First-principles data

| crystal | space group | system | functional | remark | result | expt. |
|---|---|---|---|---|---|---|
| tetragonal NaGaZr₂O₆ | No. 123 | on the lattice of NaInZr2O6 | DFT-PBE | - | calculated band gap 0.00 eV | - |
| tetragonal ordered In₀.₂₅Ga₀.₂₅Al₀.₅N | No. 111 | - | revPBE+D3(BJ) | - | calculated band gap 1.82 eV | - |
| orthorhombic Ta₃Ge₄Si₂ | No. 21 | +2% uniaxial strain along [001], other dimensions held | DFT-r2SCAN | doubtful | energy relative to the unstrained cell 8.098 meV/atom | - |
| sodalite-type MgO | - | -2% biaxial strain in the (001) plane | DFT-PBE | without LO-TO splitting | top optical phonon 708 cm⁻¹ | unstrained MgO (rocksalt, Fm-3m): highest zone-centre phonon 396 cm⁻¹ (single crystal, 300 K, infrared spectroscopic ellipsometry) |
| cubic YCo₃Ni₄O₁₂ | No. 204 | - | PBE+U | - | lattice constant a 7.298 Å | - |
| orthorhombic YIn₂GaN₄ | No. 25 | - | DFT-PBE | - | energy of formation -0.17 eV per atom | - |
| tetragonal CaNi₂Si₂ | No. 139 | at 6 GPa | DFT (LDA) | - | volume 13.8 Å³ per atom | - |
| tetragonal MgSnO₃ | No. 99 | - | DFT (LDA) | doubtful | hole mass (harmonic mean over directions) 2.517 m_e | - |
| tetragonal Ge₂Si | No. 119 | +2% biaxial strain in the (001) plane | GFN1-xTB (tight binding) | without LO-TO splitting | top optical phonon 312 cm⁻¹ | - |
| trigonal Ga₂AlAs₃ | No. 156 | -2.25% biaxial strain in the (0001) plane | PET-OMat-S (machine-learned potential) | - | energy relative to the unstrained cell 11.35 meV/atom; mean in-plane stress, positive in tension -3.528 GPa | - |
| orthorhombic Pb₂TiSnO₆ | No. 25 | - | DFT-PBE | - | density 8.182 g/cm³; mean distance to the nearest neighbour 2.063 Å; lattice constant a 4.029 Å; lattice constant b 7.997 Å; lattice constant c 4.265 Å; mean distance from the Pb site to its 12 nearest neighbours 2.929 Å | - |
| trigonal NiCuSn₃ | No. 156 | - | DFT-PBE | - | density of states within about 0.2 eV of the Fermi level 0.492 states/eV per atom; Drude plasma energy (mean over directions) 6.942 eV; Drude plasma energy (in the basal plane) 6.803 eV; Drude plasma energy (along c) 7.214 eV; resistivity times mean free path, ρλ (mean over directions) 9.511 10⁻¹⁶ Ω m²; resistivity times mean free path, ρλ (in the basal plane) 9.662 10⁻¹⁶ Ω m² | - |
| CdSnPSb | R3m | - | PET-OMAD-S (machine-learned potential) | - | elastic constant C11 48.91 GPa; elastic constant C12 54.77 GPa; elastic constant C13 34.75 GPa; elastic constant C33 78.12 GPa; elastic constant C44 15.34 GPa | - |
| monoclinic OsFeSb₃As | No. 6 | +3% uniaxial strain along [010], other dimensions held | DFT-r2SCAN | - | density of states within about 0.2 eV of the Fermi level 0.189 states/eV per atom | - |
| monoclinic ordered AgCl₀.₂₅I₀.₇₅ | No. 8 | at 0.5 GPa | DFT-PBEsol | - | lattice constant a 16.33 Å; lattice constant b 4.501 Å; lattice constant c 7.640 Å; density 5.651 g/cm³; mean distance to the nearest neighbour 2.675 Å; mean distance from the Ag site to its 4 nearest neighbours 2.732 Å | - |
| RuCo3Si8 | C2/m | - | DFT-PBE | doubtful: it includes the strain energy of another functional's geometry | energy of formation -0.39 eV per atom | - |
| orthorhombic ordered BaCd₀.₅Hg₀.₅S₂ | No. 31 | - | TPSS | - | calculated band gap 1.58 eV | - |
| B1 BaSe | - | at 0.5 GPa | DFT-PBEsol | - | calculated smallest direct gap 1.998 eV | BaSe (NaCl type, Fm-3m) at ambient pressure: smallest direct gap 3.66 eV (single crystal, 2 K, direct gap at X point) |
| hexagonal ZnSe | - | - | DFT-r2SCAN | - | hole mass (harmonic mean over directions) 0.342 m_e | ZnSe (F-43m): hole mass 0.6 m_e (density-of-states) |
| rock-salt ZrC | Fm-3m | +1.5% uniaxial strain along [001] | DFT-PBE | - | density 6.498 g/cm³; mean distance to the nearest neighbour 2.349 Å; shortest distance from C to its first shell of neighbours 2.349 Å; longest distance from C to its first shell of neighbours 2.391 Å; mean transverse strain -0.266 % | unstrained ZrC (Fm-3m): density 6.5 g/cm³ |
| TiSeTe | - | two-dimensional structure, -1% uniaxial strain along a shortest lattice vector | DFT-PBE | - | mean distance to the nearest neighbour 2.624 Å; height between the outermost atoms 3.296 Å; shortest distance from Ti to its first shell of neighbours 2.537 Å; longest distance from Ti to its first shell of neighbours 2.810 Å; transverse strain in the plane 0.238 % | - |
| tetragonal BaPbHf₂O₆ | No. 123 | -3% biaxial strain in the (001) plane | DFT-PBEsol | - | lowest optical phonon at the zone centre (negative if imaginary) -95.42 cm⁻¹ | - |
| tetragonal LaCuOTe | No. 129 | - | MACE-MPA-0 (machine-learned potential) | - | volume 20.5 Å³ per atom | - |
| tetragonal AuZn₂ | No. 139 | on the lattice of AuCu2 | WC | - | density of states within about 0.2 eV of the Fermi level 0.197 states/eV per atom; mean Fermi velocity 12.44 10⁵ m/s | - |